Simulation summary

GeIBr2 [C2/m], at 2 GPa by optB88-vdW → lowest optical phonon at the zone centre (negative if imaginary) 25.39 cm⁻¹
Ga₅N₄As [I-4m2] by PET-OMAD-S (machine-learned potential) → lowest optical phonon at the zone centre (negative if imaginary) 75.31 cm⁻¹
Li2CoSnS4 [I-42m] by r²SCAN → lowest optical phonon at the zone centre (negative if imaginary) 108.2 cm⁻¹
ReTi₂Hf [Immm] by HSE → lowest optical phonon at the zone centre (negative if imaginary) 102.1 cm⁻¹
ordered Mg₀.₂₅Cd₀.₇₅Se₀.₂₅Te₀.₇₅ [P3m1], +1.5% [11-20] uniaxial strain by DFT-LDA → lowest optical phonon at the zone centre (negative if imaginary) 21.21 cm⁻¹
ZrCoBi [F-43m], -1% uniaxial strain along [110] by GGA-PBEsol → lowest optical phonon at the zone centre (negative if imaginary) 178.0 cm⁻¹, mean lattice thermal conductivity at 300 K 17.87 W/(m K), mean lattice thermal conductivity at 300 K with a single isotope of each element 18.21 W/(m K); vs experiment: unstrained ZrCoBi (F-43m): thermal conductivity 9 W/(m K) (polycrystal, 295 K, less the electrons' part)
Tl2HgSiSe4 [I-42m], +1.2% shear strain between [110] and [001] by HSE → lowest optical phonon at the zone centre (negative if imaginary) 14.17 cm⁻¹
BaSn2Te3 [P-3m1] by GGA-PBEsol → lowest optical phonon at the zone centre (negative if imaginary) 41.32 cm⁻¹